Computed values

Hf3V2N5 (R-3m), on the lattice of Hf3Ti2N5
functional: DFT (PBE)
magnetic moment: 0.13 Bohr magnetons per atom

MnCoGa2 (I4/mmm), -1.5% uniaxial strain along [001]
functional: DFT (PBEsol)
magnetic moment: 0.00 Bohr magnetons per atom
measured: unstrained MnCoGa2 (Fm-3m): saturation moment per atom = 0.335 μB (5 K, magnetometry)

RuFe (Pm-3m)
functional: WC
magnetic moment: 1.49 Bohr magnetons per atom

Rb3AgMnO4 (C2/c)
functional: PBE+U
magnetic moment: 0.00 Bohr magnetons per atom

HfVTiO6 (P3m1), at 10 GPa
functional: PBEsol+U
magnetic moment: 0.11 Bohr magnetons per atom

RbVCl3 (P63/mmc)
functional: r2SCAN meta-GGA
magnetic moment: 0.60 Bohr magnetons per atom

FeHI (P63/mmc)
functional: DFT-LDA
remark: not the ground state
magnetic moment: 0.80 Bohr magnetons per atom

CdNi3O4 (Pm-3m), +1% uniaxial strain along [111]
functional: DFT-LDA
remark: doubtful
magnetic moment: 0.00 Bohr magnetons per atom

CrN (chromium nitride) (I4/mmm), -1.2% biaxial strain in the (001) plane
functional: DFT-LDA
magnetic moment: 0.00 Bohr magnetons per atom

Na4SbCoO5 (Cmcm)
functional: PBE+U
magnetic moment: 0.30 Bohr magnetons per atom

KCo2Mg9 (P6/mmm)
functional: LAK
magnetic moment: 0.23 Bohr magnetons per atom

Co5Ni3SiGe3 (P3m1)
functional: DFT (PBEsol)
magnetic moment: 0.11 Bohr magnetons per atom

VPb3 (Pm-3n)
functional: DFT (PBEsol)
magnetic moment: 0.80 Bohr magnetons per atom

MnRu2CoGe2 (P3m1), on the lattice of MnFe2CoGe2
functional: vdW-DF-cx
magnetic moment: 0.67 Bohr magnetons per atom

ScCo4Si (P-6m2), -1.2% biaxial strain in the (0001) plane
functional: DFT (PBE)
magnetic moment: 0.68 Bohr magnetons per atom

CoPtCu2 (P2/m)
functional: r2SCAN+rVV10
magnetic moment: 0.55 Bohr magnetons per atom

BiFeO3 (R3c)
functional: DFT (PBEsol)
remark: not the ground state
magnetic moment: 0.64 Bohr magnetons per atom
measured: BiFeO3 (perovskite): saturation moment per atom = 0.01 μB (in a saturating field, 5 K, weak ferromagnetism of canted antiferromagnet, epitaxial film, SQUID magnetometry)

HfCrNO (R3m), on the lattice of HfTiNO
functional: DFT (PBEsol)
magnetic moment: 0.25 Bohr magnetons per atom

AgCrS2 (silver chromium disulfide) (R3m), -2% uniaxial strain along [0001]
functional: DFT (PBE)
magnetic moment: 0.75 Bohr magnetons per atom

Fe (iron) (Im-3m), +0.8% biaxial strain in the (001) plane
functional: DFT (PBE)
magnetic moment: 2.09 Bohr magnetons per atom
measured: unstrained Fe (bcc, Im-3m): saturation moment per atom = 2.2 μB

MgFeSiO4 (Pnma)
functional: PBE+U
magnetic moment: 0.00 Bohr magnetons per atom

Ba2ZnOsO6 (Fm-3m), at 3 GPa
functional: WC
magnetic moment: 0.19 Bohr magnetons per atom

Mo2V2S7Te (P3m1), +1% biaxial strain in the (0001) plane
functional: PBE+D3(BJ)
magnetic moment: 0.12 Bohr magnetons per atom

TiVSe2Te2, sheet, +1% biaxial strain in its plane
functional: DFT-LDA
magnetic moment: 0.17 Bohr magnetons per atom